Computed values

| Crystal | Space group | System | Functional | Remark | Result | lab value |
|---|---|---|---|---|---|---|
| ZnCdMgSe₃ | No. 44 | - | PBEsol | - | polycrystalline shear modulus in the Voigt-Reuss-Hill approximation 18.08 GPa; Young's modulus E in the Hill approximation 48.83 GPa; isotropic Poisson ratio (VRH) 0.351; polycrystalline longitudinal sound velocity 4.061 km/s; polycrystalline transverse sound velocity 1.948 km/s; Debye temperature derived from elastic moduli 221.5 K | - |
| K₂FrAs | No. 225 | - | PET-MAD-S 1.6 (machine-learned potential) | - | incompressibility 22 GPa | - |
| palmierite-type V₂Ba₃O₈ | - | H dopant on an O site (5-fold site), sublattice concentration 1/16 | PBEsol | doubtful | calculated largest gap near EF 3.081 eV | undoped V2Ba3O8 (R-3m): band gap 3.8 eV (powder, diffuse reflectance) |
| Co₃Y₂Ge | No. 194 | neutral Y vacancy defect, 36-atom simulation cell | optB86b-vdW | doubtful | near-Fermi-level density of states (DOS, window half-width ≈ 0.4 eV) 1.057 states/eV per atom; net spin magnetic moment per cell 0.040 Bohr magnetons; maximum local spin moment 0.877 Bohr magnetons | - |
| AlMo₄GeC₂ | No. 187 | - | LDA | - | near-Fermi-level density of states (DOS, window half-width ≈ 0.4 eV) 0.602 states/eV per atom | - |
| Ag₅AuTe₈ | No. 82 | neutral C in an interstitial position, 28-atom simulation cell | LDA | - | calculated largest gap near EF 0.246 eV; calculated energy separation between the highest filled and lowest empty states 0.246 eV | - |
| AlIn3O4 | Amm2 | - | SG4 | doubtful | one-third of the trace of the high-frequency dielectric tensor 5.343; zero-frequency electronic refractive index (directional average) 2.312 | - |
| PtFeRuV | No. 47 | Pd dopant on a Pt site, sublattice concentration 1/8 | r2SCAN+rVV10 | doubtful | near-Fermi-level density of states (DOS, window half-width ≈ 0.4 eV) 0.733 states/eV per atom; spin polarization around the Fermi energy -44.93 %; net spin magnetic moment per cell 20.05 Bohr magnetons; maximum local spin moment 3.151 Bohr magnetons | - |
| HgZn₃Se₂Te₂ | No. 8 | - | PBEsol | - | hole eff. mass (directional harmonic avg.) 0.122 m₀; enthalpy of mixing ΔH_mix from the I4̄2m end members Hg₂SeTe and Zn₂SeTe 8.356 meV atom⁻¹ | - |
| Sn₂CdO₂Br₂ | - | two-dimensional crystal | HSE06 | - | ionisation energy 6.44 eV | - |
| VMo₂WTe₈ | No. 156 | - | r2SCAN | - | maximum local spin moment 1.238 Bohr magnetons | - |
| AlGa₂Ni₃ | No. 164 | Zn dopant on a Ga site, sublattice concentration 1/12 | r2SCAN+SOC | - | near-Fermi-level density of states (DOS, window half-width ≈ 0.4 eV) 0.458 states/eV per atom | - |